orthorhombic NiPt (Pmmn, #59), +1% uniaxial strain along [001]; DFT (PBEsol); average volume per atom: 13 Å^3/atom
tetragonal In3Ti4V (I4/mmm, #139), +2% uniaxial strain along [100]; HSE06 hybrid DFT; average volume per atom: 18 Å^3/atom
tetragonal GaRu4Sc2Zn (P4/mmm, #123); PET-MAD-S 1.6 (machine-learned potential); average volume per atom: 15 Å^3/atom
Fe3GaCd2 (P4/mmm); MACE-MPA-0 (machine-learned potential); average volume per atom: 15 Å^3/atom
tetragonal CdLa2O2Sb2Zn (P-4m2, #115); HSE06 hybrid DFT; average volume per atom: 22 Å^3/atom
L-FMg2N; r2SCAN meta-GGA; average volume per atom: 11 Å^3/atom; vs experiment: volume = 11.00 Å³/atom (diffraction)
orthorhombic Fe2MnNi7Pd2 (Pmm2, #25), -1.5% biaxial strain in the (001) plane; DFT (PBEsol); average volume per atom: 11 Å^3/atom
orthorhombic LiNa3Se4 (Amm2, #38); vdW-DF3-opt2; average volume per atom: 27 Å^3/atom
tetragonal Ag3K2LiO8V2 (P-4, #81), +2% biaxial strain in the (001) plane; DFT (PBEsol); average volume per atom: 14 Å^3/atom
triclinic C28H24N2O4S4 (P-1, #2); PET-MAD-S 1.6+D3(BJ) (machine-learned potential); average volume per atom: 10 Å^3/atom; vs experiment: volume = 10.78 Å³/atom (296 K, diffraction)
RbPbCl3 (R-3c); r2SCAN meta-GGA; average volume per atom: 34 Å^3/atom
orthorhombic Au3Mn2Pt3 (Pmmm, #47); SOGGA11; average volume per atom: 16 Å^3/atom
cubic Si2Y (Fm-3m, #225); r2SCAN meta-GGA; average volume per atom: 24 Å^3/atom; vs experiment: Si2Y (P6/mmm): volume = 17.71 Å³/atom (diffraction)
tetragonal SiTaV (I4/mmm, #139); DFT (PBEsol); average volume per atom: 15 Å^3/atom
tetragonal AuCuLa2Pt2Zn4 (P-4m2, #115), +0.75% uniaxial strain along [110]; PET-OMAD-S (machine-learned potential); average volume per atom: 19 Å^3/atom
trigonal Ba2InLi6 (P-3m1, #164), -3% uniaxial strain along [0001]; HISS; average volume per atom: 29 Å^3/atom
rhombohedral Hf2N5NbTi2 (R-3m, #166); HSE06 hybrid DFT; average volume per atom: 11 Å^3/atom
tetragonal AgBaO4P (P-42c, #112); DFT (PBEsol); average volume per atom: 19 Å^3/atom
Mg2CuGaSe4 (C2); DFT (PBEsol); average volume per atom: 24 Å^3/atom
BaFeSbO6 (P312), no spin; r2SCAN meta-GGA; average volume per atom: 15 Å^3/atom
InSb; SG4; average volume per atom: 35 Å^3/atom; vs experiment: volume = 34.12 Å³/atom (diffraction)
monoclinic BeHgSe6Te4Zn8 (C2, #5); r2SCAN meta-GGA; average volume per atom: 25 Å^3/atom
orthorhombic CoMnNi3Pt4 (Imm2, #44), +2% biaxial strain in the (001) plane; DFT (PBEsol); average volume per atom: 13 Å^3/atom
rhombohedral InMoO2 (R-3m, #166); PET-MAD-S 1.6 (machine-learned potential); average volume per atom: 13 Å^3/atom
CsCl-type InLa; DFT (PBEsol); average volume per atom: 30 Å^3/atom
tetragonal Ag2S2Sr (I41/amd, #141); r2SCAN meta-GGA; average volume per atom: 24 Å^3/atom
cubic Cu3PTe4 (P-43m, #215); MACE-MPA-0 (machine-learned potential); average volume per atom: 26 Å^3/atom
hexagonal Ag4SrZn (P-6m2, #187); HISS; average volume per atom: 22 Å^3/atom
triclinic C16H11ClO (P1, #1), -1% biaxial strain in the (001) plane; r2SCAN+D3(BJ)-ATM; average volume per atom: 10 Å^3/atom; vs experiment: unstrained C16H11ClO (P1): volume = 10.22 Å³/atom (100 K, diffraction)
L12 FePd3, -1.6% uniaxial strain along [110]; DFT-LDA; average volume per atom: 14 Å^3/atom
3R-S2Ta, +0.5% uniaxial strain along [1-100]; rev-vdW-DF2; average volume per atom: 19 Å^3/atom; vs experiment: unstrained S2Ta (Fmm2): volume = 35.06 Å³/atom (diffraction)
NbRu4Mo5 (P4/mmm); r2SCAN meta-GGA; average volume per atom: 15 Å^3/atom